Computed values

cubic Mn3Pd in Pm-3m, #221 was studied in optB88-vdW, where its magnetic moment equals 0.29 μB per atom.

Within DFT-r2SCAN, SiO2 in I41/amd (remark: without LO-TO splitting) is found to have a highest optical phonon frequency at Γ of 947 cm^-1. In experiments on SiO2 (rutile (stishovite), P42/mnm), the highest zone-centre phonon is 967 cm⁻¹ (Raman scattering).

triclinic Al2Ti4O11 in P-1, #2 was studied in HSE06+D3(BJ), where its lowest zone-center optical phonon frequency (negative if imaginary) equals 82.02 cm^-1.

Within rVV10, rhombohedral Sr3Bi2S4Te2 in R-3m, #166 is found to have a cell volume per atom of 30.1 Å3/atom.

Within DFT-PBEsol, Cs2Ga2BrCl5 in P1 is found to have a cell volume per atom of 34.5 Å3/atom.

MgHgS2 in R3m (at 4 GPa) was studied in DFT-r2SCAN (remark: without LO-TO splitting), where its highest optical phonon frequency at Γ equals 368 cm^-1.

Within DFT-r2SCAN, Ba3Pd3Zn3Ga2Si in Cm is found to have a density of 6.251 g/cc, an avg. NN distance r_NN of 2.709 Å, a unit-cell parameter a of 7.612 Å, a unit-cell parameter b of 13.22 Å, a lattice parameter c of 6.315 Å and a conventional-cell β of 113.7 °.

Within DFT-r2SCAN, Rb2AgSb in Cmcm is found to have a mean electronic dielectric constant ε_∞ of 6.050 and a direction-averaged n(0) of 2.460.

Ag2HgBr2I2 in P1 (+1.5% biaxial strain in the (010) plane) was studied in DFT-PBEsol, where its strain energy per atom equals 0.743 meV per atom and its average in-plane stress (σ_xx + σ_yy)/2 (tensile > 0) equals 0.233 GPa.

Within DFT (LDA), monoclinic Y6AlCr2N3 in C2/m, #12 (remark: not the ground state) is found to have a mean density of states in a window of roughly ±0.4 eV centred on E_F of 0.737 states/eV per atom, a spin polarization near the Fermi level of -0.05 % and a maximum local spin moment of 3.690 μ_B.

cubic MnRhPtAl in F-43m, #216 was studied in MS0, where its cell volume per atom equals 13.9 Å3/atom.

trigonal LaAgCdAs2 in P3m1, #156 was studied in vdW-DF-cx (remark: doubtful: it includes the strain energy of another functional's geometry), where its enthalpy of formation equals -0.67 eV/atom.

Within DFT-HSE06, monoclinic Mg2PbSe3 in C2/m, #12 is found to have a theoretical band gap of 1.58 eV.

Within DFT-PBEsol, monoclinic Ca5VO6 in C2/m, #12 ([010] axis strained uniaxially by +2%) (remark: not the ground state) is found to have a magnetic moment of 0.25 μB per atom.

Within DFT-PBEsol, Hf2AlSi2 in Immm (-0.8% biaxial strain in the (010) plane) (remark: without LO-TO splitting) is found to have a highest optical phonon frequency at Γ of 452 cm^-1.

Within BLYP, cubic MgScPdSn in F-43m, #216 is found to have an enthalpy of formation of -0.59 eV/atom.